Simulation summary

We ran PBE on Nb2AsN (Pc) and found that its theoretical band gap is 0.00 eV.
When oP10-FeB4 is calculated with PBE (remark: doubtful), the density of states within about 0.4 eV of the Fermi level is 0.324 states/eV per atom.
We ran RPBE on BCT-ZnO (remark: doubtful: it includes the strain energy of another functional's geometry) and found that its energy of formation is -1.28 eV per atom. Experiment gives ZnO (hexagonal, P63mc) a formation enthalpy of -350.5 kJ/mol (298 K).
We ran PBE on trigonal AuCuSb2 (P-3m1, #164) and found that its lattice constant a is 4.356 Å, its lattice constant c is 5.354 Å, its density is 9.515 g/cm³, its mean distance to the nearest neighbour is 2.734 Å and its shortest distance between two atoms is 2.677 Å.
We ran PET-OMat-S+D3(BJ) (machine-learned potential) on a free-standing 2D crystal of monoclinic HfSn2Se6 (C2/m, #12) (number of layers: 2) and found that its cleavage energy is 0.39 J/m².
We ran PBE+D3(BJ) on Se incorporated on the Br sublattice in trigonal PtPBr (P3m1, #156) (sublattice concentration 1/9) and found that its density of states within about 0.4 eV of the Fermi level is 0.264 states/eV per atom.
When a L21 MnNi2Sb(110) slab (4.2 Å thick) is calculated with RPBE, the density of states within about 0.2 eV of the Fermi level is 0.754 states/eV per atom, the spin polarisation near the Fermi level is -34.01 % and the largest spin moment on one atom is 4.194 μB.
We ran PW91 on L12 Ni3Fe (Pm-3m) and found that its density of states within about 0.2 eV of the Fermi level is 0.791 states/eV per atom, its mean Fermi velocity is 3.018 10⁵ m/s, its spin polarisation near the Fermi level is -61.48 % and its largest spin moment on one atom is 2.801 μB. Experimentally, it has an ordered moment of 3 μB (for Fe, ordered alloy, approximate value, neutron scattering).
We ran PBE+D3(BJ) on a neutral missing Ga atom (site 2 of 2) in γ-GaSe (R3m, #160) (cell size N_atoms = 28) and found that its mean outward shift of the defect site's first shell of neighbours is -0.087 Å and its largest shift of a host atom is 0.440 Å.
We ran LDA on a sheet of PtSnMoSe6 (R3) (1 layer) (remark: doubtful) and found that its mean electron mass is 1.04 electron masses.
We ran LDA on a neutral missing Mg atom (site 2 of 2) in trigonal Mg2Zn4S3Te3 (P3m1, #156) (vs. pure elements, 36 atoms/cell) (remark: doubtful: it includes the strain energy of another functional's geometry) and found that its defect formation energy is 4.53 eV.
We ran PET-OMat-S+D3(BJ) (machine-learned potential) on CaWO4 (I41/a) and found that its volume is 13.2 Å³ per atom. In experiments on CaWO4 (I41/a), the volume is 13.02 Å³/atom (298 K, diffraction).
We ran revPBE on Bi incorporated on the Ge sublattice in monoclinic ordered Si2Sn0.5Ge0.5C (Pm, #6) (sublattice concentration 1/4) (remark: doubtful: the moment doesn't fit the electron count, so bands are partly filled on this k-mesh) and found that its net spin moment of the cell is 0.814 μB and its largest spin moment on one atom is 0.077 μB.
We ran r2SCAN on a slab cut parallel to the (110) plane of Na2Te (around 8 angstroms thick, outermost sodium swapped out for silver) and found that its theoretical smallest direct gap is 0.709 eV.
We ran PBE on Se incorporated on the Te sublattice in rhombohedral B2CTe (R3m, #160) (sublattice concentration 1/7) (remark: doubtful: it includes the strain energy of another functional's geometry) and found that its substitution energy is -1.89 eV.
We ran PBEsol on a tetragonal Li4BaN2(110) slab (I41/amd, #141) (6.8 Å thick) and found that its mean distance to the nearest neighbour is 2.032 Å, its distance between the film's outermost nuclei is 7.622 Å and its shortest distance between two atoms is 1.885 Å.
We ran WC on a slab cut parallel to the (10-11) plane of Te (thickness ≈ 15 Å) and found that its work function is 5.16 eV.
When vanadium incorporated on the Mo sublattice in hexagonal MoN2 (P63/mmc, #194) (sublattice concentration 1/8) is calculated with PBE, the theoretical widest gap near the Fermi level is 0.861 eV and the theoretical gap between filled and empty levels is 0.000 eV.
We ran LDA on Br incorporated on the S sublattice (site 2 of 3) in triclinic ordered GaSe0.625S0.375 (P1, #1) (sublattice concentration 1/6) (remark: doubtful: the moment doesn't fit the electron count, so bands are partly filled on this k-mesh) and found that its net spin moment of the cell is 0.547 μB and its largest spin moment on one atom is 0.038 μB.
We ran PBEsol on an orthorhombic InCl(100) slab (Cmcm, #63) (6.4 Å thick) and found that its ionization potential is 5.13 eV.
We ran PBEsol on a tetragonal GeO2(100) slab (P43212, #96) (5.0 Å thick) and found that its mean distance to the nearest neighbour is 1.777 Å, its distance between the film's outermost nuclei is 2.264 Å and its shortest distance between two atoms is 1.765 Å.
When an orthorhombic W2MoSi6(001) slab (C222, #21) (13.3 Å thick) is calculated with rSCAN, the work function is 4.32 eV.
When a free-standing 2D crystal of hexagonal graphite (C) (1-layer) is calculated with r2SCAN (remark: doubtful), the work function is 4.30 eV. Experimentally, C (P63/mmc) has a work function of 4.8 eV (film, 7 layers, Kelvin probe force microscopy in ultra-high vacuum).
We ran PBE+D3(BJ) on a free-standing 2D crystal of Janus PtSSe (P3m1, #156) (number of layers: 3) and found that its cleavage energy is 0.74 J/m².
When a neutral S-on-Pt antisite (next to 2 S and 4 Se) in monoclinic ordered PtS0.5Se1.5 (Cm, #8) (vs. pure elements, 36 atoms/cell) is calculated with PET-OMat-S (machine-learned potential) (remark: doubtful: it includes the strain energy of another functional's geometry), the defect formation energy is 2.27 eV.
We ran PBEsol on Mg2ZnHgSTe3 (Pmm2) and found that its density is 5.165 g/cm³, its mean distance to the nearest neighbour is 2.583 Å, its lattice constant a is 4.344 Å, its lattice constant b is 8.882 Å, its lattice constant c is 6.078 Å and its mean distance from Hg to its 4 nearest neighbours is 2.796 Å.
We ran r2SCAN on monoclinic ordered Al0.5Sc0.25Ga0.25N (Cm, #8) and found that its highest zone-centre vibration of the computed cell is 734.2 cm⁻¹.
We ran PBE+D3(BJ) on a body-centered cubic Au(110) slab (4.6 Å thick) and found that its work function is 5.33 eV. Measurements on Au (fcc, Fm-3m) find a work function of 5.37 eV ((110) face).
We ran PBEsol+D3(BJ) on a rhombohedral Sb(11-20) slab (6.6 Å thick) and found that its electron affinity is 4.29 eV.
We ran PBEsol on a cotunnite-type ZrO2(001) slab (9.7 Å thick) and found that its electron affinity is 4.05 eV. Experimentally, ZrO2 (phase not stated) has an electron affinity of 2.4 eV.
We ran PBE on tetragonal RuNiSi4 (P4/mmm, #123) and found that its volume is 14.3 Å³ per atom.
We ran HSE06 on a trigonal ordered Sn0.25Si0.75(11-20) slab (P3m1, #156) (6.0-Å-thick slab passivated with hydrogen) and found that its theoretical smallest direct gap is 3.059 eV.